DFT results

| Compound | Symmetry | Case | Theory | Remark | Result | observed |
|---|---|---|---|---|---|---|
| hexagonal CuRb4SbBr3 | P-6m2 | - | GGA-PBE | - | E_f -1.10 eV atom⁻¹ | - |
| hexagonal diamond Si | P63/mmc | - | GW (G₀W₀@PBE) | - | calculated Eg^dir 1.584 eV | Si (Fd-3m): smallest direct gap 3.5 eV (298 K, at zone centre) |
| cubic Co5O8 | F-43m | - | LDA | doubtful | density of electronic states g(E) within roughly 0.4 eV on either side of the Fermi level 0.706 states/eV per atom; spin polarization near EF -52.09 % | - |
| rhombohedral AlMg | R-3m | -3% [1-100] uniaxial strain, lateral dimensions fixed | GGA-PBE | - | density of electronic states g(E) within roughly 0.2 eV on either side of the Fermi level 0.396 states/eV per atom; average vF 12.33 10⁵ m/s; E_strained − E_unstrained 5.171 meV atom⁻¹; σ_uniaxial (tensile > 0) -2.981 GPa | - |
| monoclinic ordered Ge0.25Si0.75 | P2/m | - | GFN1-xTB (tight binding) | without LO-TO splitting | highest phonon wavenumber at q = 0 (without LO–TO splitting) 443 cm^-1 | Ge0.25Si0.75 (diamond-type random alloy, Fd-3m): highest zone-centre phonon 502 cm⁻¹ (film, 300 K, Raman scattering) |
| monoclinic HfGeSi2O8 | Pm | - | MACE-MPA-0 (machine-learned potential) | - | lowest Γ-point phonon frequency excluding acoustic modes (imaginary reported as negative) 131.1 cm^-1 | - |
| InOH | Fddd | - | GGA-PBE | - | arithmetic mean of the Voigt and Reuss shear moduli 52.41 GPa; modulus of elasticity (Hill average) 134.9 GPa | - |
| CsCl-type RuSc | - | - | rSCAN | - | cell volume per atom 16.3 Å^3/atom | volume 16.43 Å³/atom (diffraction) |
| trigonal GaBP2 | P-3m1 | - | GGA-PBEsol | - | density of electronic states g(E) within roughly 0.2 eV on either side of the Fermi level 0.307 states/eV per atom | - |
| rhombohedral BiAgSe2 | - | ε_[0001] = +3%, uniaxial | HSE06@PBE | - | calculated Eg^dir 1.377 eV | - |
| cubic SnMn6Gd12 | Im-3 | - | PBE+U | - | cell volume per atom 25.8 Å^3/atom | - |
| rhombohedral Al2PbCeO6 | R32 | biaxially strained by -1.2% in the (0001) plane | GGA-PBE | - | length of lattice vector a 5.338 Å; unit-cell edge length c 13.24 Å; calculated density 7.582 g/cc; average nearest-neighbour interatomic distance 2.004 Å; minimum first-shell distance around Ce 2.277 Å; longest Ce–X distance (X = first-shell neighbor) 2.277 Å | - |
| orthorhombic NbNF | Cmmm | - | MACE-MPA-0 (machine-learned potential) | - | cell volume per atom 13.4 Å^3/atom | - |
| orthorhombic Al3B5N8 | Amm2 | - | r2SCAN+rVV10 | - | E_f -1.06 eV atom⁻¹ | - |
| hexagonal MoSbF | P-6m2 | - | rev-vdW-DF2 | - | density of electronic states g(E) within roughly 0.2 eV on either side of the Fermi level 0.793 states/eV per atom; spin polarization near EF 47.22 %; maximum local spin moment 1.703 Bohr magnetons | - |
| spinel Rh2MgO4 | - | - | GGA-PBEsol | - | bulk modulus B 184 GPa | - |
| rhombohedral ordered Sc0.75Ga0.25N | R-3m | fixed Sc3InN4 cell | LDA (VWN) | - | electron band mass 0.35 mₑ | - |
| TaNbS5 | Imma | - | MACE-MPA-0 (machine-learned potential) | - | lowest Γ-point phonon frequency excluding acoustic modes (imaginary reported as negative) -115.3 cm^-1 | - |
| SnSe2 | - | nanosheet, +3% in-plane biaxial strain | GGA-PBE | - | E_strained − E_unstrained 16.84 meV atom⁻¹; mean in-plane 2D stress (positive = tensile) 1.912 N/m | - |
| Cd3ZnS4 | Cm | - | MACE-MPA-0 (machine-learned potential) | - | E_f -0.68 eV atom⁻¹ | - |
| tetragonal CuO | P42/mmc | +2.4% [001] uniaxial strain, lateral dimensions fixed | CHGNet 0.3.0 (machine-learned potential) | - | E_strained − E_unstrained 4.716 meV atom⁻¹; σ_uniaxial (tensile > 0) 5.634 GPa | - |
| rock salt GeS | - | - | WC | - | cell volume per atom 19.1 Å^3/atom | GeS (Pnma): volume 20.54 Å³/atom (diffraction) |
| Ge-IV | - | external pressure of 4 GPa | LDA | without LO-TO splitting | highest phonon wavenumber at q = 0 (without LO–TO splitting) 282 cm^-1 | Ge (diamond, Fd-3m) at ambient pressure: highest zone-centre phonon 300.6 cm⁻¹ (Raman) |
| tetragonal ordered Sc0.6Al0.4N | I4/mmm | - | LDA | doubtful: the gap is so narrow that the bands may be crossed or inverted | calculated Eg^dir 0.091 eV | - |
| tetragonal VHf3O8 | P-4m2 | - | PET-OMat-S (machine-learned potential) | - | cell volume per atom 10.9 Å^3/atom | - |
| Mg8Fe3Sn | P63cm | - | GGA-PBE | - | length of lattice vector a 7.905 Å; unit-cell edge length c 8.647 Å | - |
| rhombohedral Pb4CuSe4S4 | R3m | biaxially strained by +1.2% in the (0001) plane | GGA-PBE | - | length of lattice vector a 8.114 Å; unit-cell edge length c 19.18 Å; calculated density 6.090 g/cc; average nearest-neighbour interatomic distance 2.598 Å; minimum first-shell distance around Se 2.475 Å; longest Se–X distance (X = first-shell neighbor) 2.848 Å | - |
| HfZrC2 | R-3m | - | revPBE | - | density of electronic states g(E) within roughly 0.2 eV on either side of the Fermi level 0.147 states/eV per atom | - |
| tetragonal Ru2CaBaO6 | P4/mmm | fixed BaSrRu2O6 cell | GGA-PBE | doubtful | density of electronic states g(E) within roughly 0.2 eV on either side of the Fermi level 0.454 states/eV per atom; maximum local spin moment 1.312 Bohr magnetons | - |
| spinel MgV2O4 | Fd-3m | - | CHGNet 0.3.0 (machine-learned potential) | not the ground state | bulk modulus B 104 GPa | - |
| hexagonal PtNi | P-6m2 | - | r²SCAN | - | magnetic moment per atom 0.56 μB/atom | PtNi (disordered, Fm-3m): saturation moment per atom 0.25 μB (disordered, vibrating sample magnetometer) |
| hexagonal Pt6GeSi2 | P-62m | biaxially strained by -2% in the (0001) plane | PET-OMat-S (machine-learned potential) | - | E_strained − E_unstrained 5.959 meV atom⁻¹; average in-plane normal stress (+ tensile, − compressive) -2.951 GPa | - |